Formula & Space group & System & Functional & Remark & Result & experimental value \\
\hline
SrSCl & No. 71 & - & an estimate of Ce³⁺'s light (PBEsol ΔSCF and a learned potential's force constants, scaled to measurement) & - & est. Ce(III) 5d-to-4f transition energy in emission 2.62 eV & - \\
NbSe4 & P4/mcc & - & r2SCAN & - & magnetic moment 0.00 μB per atom & - \\
Zr3Ru4In(11-20) surface & No. 166 & - & r2SCAN & - & Ead (intact H2O, r2SCAN) -0.87 eV & - \\
Y3AgS & No. 62 & - & HSE06 & - & calculated band gap Eg 0.00 eV & - \\
Ti4SiN3 & No. 194 & - & r2SCAN & - & surface formation energy of the most favourable termination of the easiest face at the N-rich extreme 1.65 J m⁻²; work function Φ for the most stable facet and termination at the N-rich limit 3.22 eV & - \\
GaTiTaO6 & No. 102 & - & evGW0 & - & calculated band gap Eg 4.09 eV & - \\
MgZn2Se3 & Cc & Rh on Mg's site & the study of a defect in HSE06 (with r2SCAN's lattice and size correction) & - & HSE06 donor charge transition level below the conduction band minimum 2.36 eV; HSE06 defect acceptor level above the VBM 2.15 eV; HSE06 ionization energy of the deepest defect level, measured from the nearer band edge 0.64 eV & - \\
HfZr2SnO8(001) surface & No. 3 & on: cation & r2SCAN & - & adsorption energy E_ads of NH3 on a surface metal or metalloid cation -1.51 eV & - \\
DyTaC2 & R-3m & (10-14) surface & r2SCAN & - & work function φ 3.75 eV & - \\
chalcopyrite copper thiogallate & - & - & r2SCAN & - & lowest energy change on exchanging the positions of two dissimilar atoms 1.23 eV & - \\
Dy2FeSbO7 & No. 74 & - & r2SCAN+U & - & volumetric mass density 7.63 g/cm^3; signed distance to the hull of all other phases (positive above) -2 meV per atom & - \\
Eu3InO & No. 221 & - & r2SCAN+rVV10 & - & modulus of elasticity in shear 26 GPa; E-modulus 68 GPa & - \\
Mg2Ga2Se5 & No. 164 & - & r2SCAN & - & modulus of elasticity in shear 18 GPa; E-modulus 44 GPa & - \\
barium zinc oxysulfide & No. 186 & - & r2SCAN & - & atomic volume 21.5 Å³ per atom & BaZnOS (Cmcm): volume 19.47 Å³/atom (240 K, diffraction) \\
MgPdAl6(102) surface & No. 123 & - & r2SCAN & - & surface energy σ 1.04 J m⁻² & - \\
MnGa35N36 & No. 8 & - & r2SCAN & the magnetic order is undecided & magnetic moment 0.06 μB per atom & - \\